Computed values

[PET-MAD-S 1.6 (machine-learned potential)] Sn₅GeSi₄C₂ (Cm, No. 8), -1% (001) biaxial strain (remark: without LO-TO splitting): highest zone-center phonon = 799 cm-1
[MACE-MPA-0 (machine-learned potential)] Ba₃Mg₃AsP₂H₃ (R3, No. 146): lowest optical phonon at the zone centre (negative if imaginary) = 63.37 cm⁻¹
[r2SCANh] Cs₂KRbCa₄Sb₄ (I4mm, No. 107), -1.5% strain along [100], no Poisson relaxation: theoretical smallest direct gap = 2.425 eV
[HSE] WHfTiO₆ (P1, No. 1): formation energy = -2.58 eV/atom
[DFT-LDA] Ti2As2TeSe (Imm2) (remark: doubtful: it includes the strain energy of another functional's geometry): energy of mixing from TiAsTe and TiAsSe in the Immm structure = 19.76 meV/atom
[AM05] Nb (Fd-3m, No. 227): volume = 18.5 Å³/atom [experiment: Nb (Im-3m): volume = 18.56 Å³/atom (diffraction)]
[GGA-PBEsol] Sc₂CAs (P6₃/mmc, No. 194): formation energy = -0.89 eV/atom
[MACE-MPA-0+D3(BJ) (machine-learned potential)] Zn₃In₃AsP₂Te₃ (Cm, No. 8): transverse speed of sound in a polycrystal = 2.031 km/s, elastic Debye temperature = 225.0 K